DFT results

[DFT (PBE)] KMgAs (space group Pmmn), Ag substituting for Mg, under -3% of biaxial strain in the (100) plane (on the ordered crystal's own axes), 1 in 8: lattice constant a = 4.440 Å, lattice constant b = 4.600 Å, lattice constant c = 7.632 Å, mean distance from the doped site to its 4 nearest neighbours = 2.782 Å, change in volume per atom = -0.561 %
[PBE+D3(BJ)] Ga4 S1 Se2 Te1 (space group P3m1, No. 156): lattice constant a = 3.820 Å, lattice constant c = 15.88 Å
[r2SCAN meta-GGA] Al2 C2 Ti3 V1 (space group P3m1, No. 156), Mn substitutional on Ti (site 3 of 3), site fraction 1/12: lattice constant a = 3.002 Å, lattice constant c = 13.52 Å, mean distance from the doped site to its 3 nearest neighbours = 2.101 Å, change in volume per atom = -0.740 %
[PBE+D3(BJ)] Cl8 Ta1 Y1 (space group P2, No. 3): lattice constant a = 6.237 Å, lattice constant b = 7.426 Å, lattice constant c = 6.249 Å, density = 3.291 g/cm³, mean distance to the nearest neighbour = 2.388 Å, β of the conventional cell = 105.2 °
[r2SCAN meta-GGA] Cd1 Hg1 Te2 (space group P4̄m2, No. 115), Sb substitutional on Te, site fraction 1/16: lattice constant a = 4.637 Å, lattice constant c = 6.559 Å, mean distance from the doped site to its 4 nearest neighbours = 2.740 Å, change in volume per atom = -0.371 %
[DFT (PBEsol)] double perovskite cesium silver indium bromide: lattice constant a = 10.91 Å, density = 4.944 g/cm³, mean distance to the nearest neighbour = 2.935 Å, mean distance from Cs to its 12 nearest neighbours = 3.859 Å [observed: a = 11 Å (cubic double perovskite, powder, XRD)]
[DFT (PBEsol)] Zr2CN (space group P4/mmm), B substituting for N, 1 in 8: lattice constant a = 3.275 Å, lattice constant c = 4.627 Å, mean distance from the doped site to its 6 nearest neighbours = 2.335 Å, change in volume per atom = 1.241 %
[r2SCAN meta-GGA] calcite-type gallium borate (space group R3̄c, No. 167), Si substitutional on Ga, site fraction 1/8: lattice constant a = 4.567 Å, lattice constant c = 14.30 Å, mean distance from the doped site to its 6 nearest neighbours = 1.826 Å, change in volume per atom = 0.495 %
[DFT (PBE)] Sc3In2N5 (space group C2/m): lattice constant a = 10.75 Å, lattice constant b = 3.249 Å, lattice constant c = 7.911 Å
[PBE+D3(BJ)] Ga1 In3 Se4 (space group P3m1, No. 156), Te substitutional on Se (site 3 of 4), site fraction 1/16: lattice constant a = 3.982 Å, lattice constant c = 16.67 Å, mean distance from the doped site to its 3 nearest neighbours = 2.802 Å, change in volume per atom = 1.429 %
[DFT (PBE)] Ga4 N3 P1 (space group P4̄3m, No. 215), Si substitutional on N, site fraction 1/12: lattice constant a = 4.859 Å, mean distance from the doped site to its 4 nearest neighbours = 2.372 Å, change in volume per atom = 3.794 %
[rev-vdW-DF2] lead selenide (PbSe) (space group Cmcm, No. 63): lattice constant a = 4.281 Å, lattice constant b = 12.00 Å, lattice constant c = 4.471 Å
[DFT (PBE)] Ge1 N4 Si2 (space group Imma, No. 74), Bi substitutional on Ge, site fraction 1/4: lattice constant a = 5.724 Å, lattice constant b = 5.761 Å, lattice constant c = 8.095 Å, mean distance from the doped site to its 6 nearest neighbours = 2.200 Å, change in volume per atom = 5.630 %
[DFT (PBEsol)] ScAlN2 (space group C2/m), Ge substituting for N (next to 4 Al and 2 Sc), 1 in 16: lattice constant a = 10.29 Å, lattice constant b = 3.069 Å, lattice constant c = 5.402 Å, mean distance from the doped site to its 6 nearest neighbours = 2.399 Å, change in volume per atom = 6.848 %
[PBE+D3(BJ)] InGa3Se4 (space group Cm), Si substituting for Ga (site 3 of 3), 8.33% Si: lattice constant a = 16.17 Å, lattice constant b = 3.840 Å, lattice constant c = 6.675 Å, mean distance from the doped site to its 4 nearest neighbours = 2.428 Å, change in volume per atom = -0.265 %
[DFT (PBE)] Ga3Al3As2PSb3 (space group P31m): lattice constant a = 7.239 Å, lattice constant c = 6.906 Å, density = 4.430 g/cm³, mean distance to the nearest neighbour = 2.502 Å, shortest distance between two atoms = 2.408 Å
[DFT (PBE)] GaAlSb2 (space group P-4m2), Cd substituting for Ga, 25% Cd: lattice constant a = 4.430 Å, lattice constant c = 6.257 Å, mean distance from the doped site to its 4 nearest neighbours = 2.775 Å, change in volume per atom = 1.881 %
[DFT (PBE)] GaAlP2 (space group Pmc21), Mg substituting for Al, 1 in 8: lattice constant a = 3.885 Å, lattice constant b = 6.750 Å, lattice constant c = 6.429 Å, mean distance from the doped site to its 4 nearest neighbours = 2.498 Å, change in volume per atom = 1.011 %
[PBE+D3(BJ)] Ga3 In1 S4 (space group P3m1, No. 156), Si substitutional on Ga (site 1 of 3), site fraction 1/12: lattice constant a = 3.667 Å, lattice constant c = 15.56 Å, mean distance from the doped site to its 4 nearest neighbours = 2.275 Å, change in volume per atom = -0.631 %
[DFT (PBE)] C2 Si1 Ta1 (space group R3m, No. 160): lattice constant a = 3.212 Å, lattice constant c = 16.70 Å
[r2SCAN meta-GGA] NiZnS4 (space group P21/c): lattice constant a = 5.693 Å, lattice constant b = 5.781 Å, lattice constant c = 5.856 Å, density = 4.348 g/cm³, mean distance to the nearest neighbour = 2.172 Å, β of the conventional cell = 90.38 °
[r2SCAN meta-GGA] As2 In3 P1 (space group I4̄m2, No. 119): lattice constant a = 4.274 Å, lattice constant c = 18.10 Å, density = 5.277 g/cm³, mean distance to the nearest neighbour = 2.607 Å, shortest distance between two atoms = 2.579 Å
[r2SCAN meta-GGA] Mg2 S5 Zn3 (space group R3m, No. 160): lattice constant a = 3.887 Å, lattice constant c = 47.67 Å
[PBE+D3(BJ)] In4 S1 Se3 (space group C2/m, No. 12), Pb substitutional on In (site 4 of 4), doped with 12.5% lead: lattice constant a = 34.11 Å, lattice constant b = 4.012 Å, lattice constant c = 7.010 Å, mean distance from the doped site to its 4 nearest neighbours = 2.848 Å, change in volume per atom = 2.372 %
[rVV10] Hf1 S2 Se2 Ti1 (space group P3m1, No. 156), Te substitutional on S (next to 3 Hf), site fraction 1/8: lattice constant a = 3.652 Å, lattice constant c = 12.15 Å, mean distance from the doped site to its 3 nearest neighbours = 2.888 Å, change in volume per atom = 2.849 %
[DFT (PBEsol)] L12 TaCo₃ (space group Pm3̄m, No. 221): lattice constant a = 3.586 Å, density = 12.89 g/cm³, mean distance to the nearest neighbour = 2.535 Å, shortest distance between two atoms = 2.535 Å [observed: a = 3.61 Å (α cP4), density 12.25 g/cm³ (α, Cu3Au type, X-ray density, metastable phase, X-ray diffraction)]
[r2SCAN meta-GGA] Au1 Sn1 Y1 (space group P6₃mc, No. 186): lattice constant a = 4.670 Å, lattice constant c = 7.482 Å [observed: a = 4.636 Å (X-ray diffraction)]
[DFT (PBE)] Bi1 Cu1 O1 Te1 (space group P4/nmm, No. 129): lattice constant a = 4.061 Å, lattice constant c = 9.733 Å, density = 8.611 g/cm³, mean distance to the nearest neighbour = 2.522 Å, shortest distance between two atoms = 2.374 Å [observed: a = 4.035, c = 9.516 Å (polycrystal, X-ray diffraction)]
[DFT (PBEsol)] Cu1 O2 Zn1 (space group P3m1, No. 156), N substitutional on O (next to 3 Cu and 1 Zn), site fraction 1/18: lattice constant a = 3.176 Å, lattice constant c = 5.257 Å, mean distance from the doped site to its 4 nearest neighbours = 1.870 Å, change in volume per atom = -0.346 %
[r2SCAN meta-GGA] Cu2 La1 Si2 (space group I4/mmm, No. 139), Pd substitutional on Cu, doped with 25% palladium: lattice constant a = 4.182 Å, lattice constant c = 9.943 Å, mean distance from the doped site to its 4 nearest neighbours = 2.465 Å, change in volume per atom = 2.108 %
[r2SCAN meta-GGA] Ga1 In4 Sb5 (space group R3m, No. 160), Te substitutional on Sb (site 3 of 5), doped with 20% tellurium: lattice constant a = 4.655 Å, lattice constant c = 56.47 Å, mean distance from the doped site to its 4 nearest neighbours = 2.936 Å, change in volume per atom = 3.972 %
[PBE+D3(BJ)] LaScTe3 (space group P3m1): lattice constant a = 4.564 Å, lattice constant c = 10.49 Å, density = 4.972 g/cm³, mean distance to the nearest neighbour = 2.890 Å, mean spacing of the layers = 10.49 Å